Crystal; Space group; System; Theory; Remark; Result; expt.
MoSe7TeW3; P3m1, No. 156; -; rVV10; -; V/N 22.0 Å³ per atom; -
cubic zirconium(IV) oxide; -; -; r²SCAN; -; computed minimum vertical band gap 4.346 eV; ZrO2 (monoclinic, P21/c): smallest direct gap = 5.3 eV (electron energy loss spectroscopy)
InLa2Pd6; P-3m1, No. 164; -; PBEsol+DMFT; -; "maximum long-time d-shell magnetic moment in the paramagnetic phase 0.000 Bohr magnetons; largest instantaneous d-electron local moment 0.692 Bohr magnetons; quasiparticle mass renormalization 1.012"; -
Ga2Al3PAs4; Imm2; -; MACE-MPA-0 (machine-learned potential); without LO-TO splitting; top zone-centre optical mode 390 cm^-1; -
Cd2Zn2SSe3; P3m1; -; GGA-PBEsol; doubtful; ε_s 10.4; -
BiPd8Si2; C2/m, No. 12; -; SevenNet-0 (machine-learned potential); doubtful: it relaxed to a cell whose proportions differ from the given one's by over 8%; formation energy from the elements -0.51 eV/atom; -
TiSnPtS6; P3m1; -; r²SCAN+rVV10; -; conduction-band effective mass 0.94 mₑ; -
Hf3Co2Ni2Si5; Pmm2; -; BEEF-vdW; -; DOS within ~0.4 eV of E_F 0.573 states/eV per atom; -
C14H4Cl6N4; P-1, No. 2; -; rVV10; without LO-TO splitting; top zone-centre optical mode 3109 cm^-1; -
GaNiPdY2; Imm2, No. 44; -; r²SCAN; -; formation energy from the elements -0.75 eV/atom; -
La2S2Te; P-3m1, No. 164; -; PET-OMat-S (machine-learned potential); -; "Hill shear modulus 21.76 GPa; VRH Young's modulus 57.44 GPa; elastic modulus C11 80.36 GPa; elastic modulus C12 48.75 GPa; elastic modulus C13 35.27 GPa; elastic modulus C33 80.32 GPa"; -
BSb2Sc4; I4/mmm, No. 139; -; SevenNet-0 (machine-learned potential); without LO-TO splitting; top zone-centre optical mode 648 cm^-1; -
B2Cu2SSe3; Pc, No. 7; -; M06-SX; -; computed bandgap energy 2.59 eV; -
LaO4Y2; Cmcm, No. 63; on the lattice of LaSc2O4; HSE; -; DOS within ~0.4 eV of E_F 0.107 states/eV per atom; -
CrNSc3; Pm-3m, No. 221; -; LDA+SOC; not the ground state; magnetic moment per atom 0.71 Bohr magnetons per atom; -
MgO6V2Zr; R3, No. 146; spins ferromagnetic; r²SCAN; -; magnetic moment per atom 0.40 Bohr magnetons per atom; -